Calculated properties

With PET-OMat-S (machine-learned potential), we obtain for PdNiSn2 [Pmn2_1, #31] a bulk modulus of 99 GPa.

With PBEsol, we obtain for GeSi2O6 [C222, #21] (+2.4% equibiaxial strain in (001)) a volume of 14.9 Å³/atom.

With PBEsol, we obtain for B27 iron monoboride (+0.8% equibiaxial strain in (001)) a net magnetic moment of 0.57 μB/atom. Experiment gives unstrained FeB (FeB type, Pnma) a saturation moment per atom of 0.56 μB (bulk magnetic measurements).

With PBEsol, we obtain for Bi3Se4Br [C2/m] (-0.8% uniaxial strain along [010]) a lattice constant a of 20.52 Å, a lattice constant b of 4.025 Å, a lattice constant c of 11.97 Å, a density of 7.596 g/cm³, a mean distance to the nearest neighbour of 2.814 Å and a shortest distance from Se to its first shell of neighbours of 2.723 Å.

Calculations on magnesium germanium nitride (MgGeN2) [P3m1, #156] (-0.5% equibiaxial strain in (0001)) with PBEsol (remark: doubtful) yield a shortest distance from N to its first shell of neighbours of 1.757 Å.

Calculations on β-silver telluride [P2_1/c, #14] (-1.5% equibiaxial strain in (001)) with r2SCAN yield a lattice constant a of 7.882 Å, a lattice constant b of 4.430 Å, a lattice constant c of 9.141 Å, a density of 8.361 g/cm³, a mean distance to the nearest neighbour of 2.861 Å and a shortest distance from Te to its first shell of neighbours of 2.860 Å. Experiment gives Ag2Te (monoclinic beta phase, P21/c) a = 8.162, b = 4.467, c = 8.973 Å (P21/c setting, on the paper's own axes). Experiment gives unstrained Ag2Te (P21/c) a density of 8.32 g/cm³.

With PBE, we obtain for InGa2AlP4 [Cm, #8] (+1% equibiaxial strain in (010)) a lattice constant a of 13.30 Å, a lattice constant b of 3.944 Å, a lattice constant c of 6.959 Å, a density of 3.743 g/cm³, a mean distance to the nearest neighbour of 2.413 Å and a shortest distance from P to its first shell of neighbours of 2.375 Å.

With PBE0, we obtain for HZO (HfZrO4) [P-42_1m, #113] a calculated band gap of 6.11 eV.

Calculations on Ni2CoPd [P4/mmm, #123] with EAM (force field) yield a volume of 12.1 Å³/atom.

With r2SCAN, we obtain for a 2D slab of indium monosulfide (InS) (under an in-plane biaxial strain of +3%) an electron affinity of 4.60 eV.

Calculations on Ta2Ru2Ni3Si8 [R3m] (+1.5% biaxial strain in the (0001) plane) with PBEsol yield a density of states within about 0.4 eV of the Fermi level of 0.489 states/eV per atom, an energy relative to the unstrained cell of 3.471 meV/atom and a mean in-plane stress, positive in tension of 2.475 GPa.

With LDA, we obtain for Ge9Si [R3m, #160] (+2% [11-20] uniaxial strain) a lattice constant a of 3.963 Å, a lattice constant c of 48.26 Å, a density of 5.112 g/cm³, a mean distance to the nearest neighbour of 2.417 Å, a shortest distance from Si to its first shell of neighbours of 2.382 Å and a longest distance from Si to its first shell of neighbours of 2.427 Å.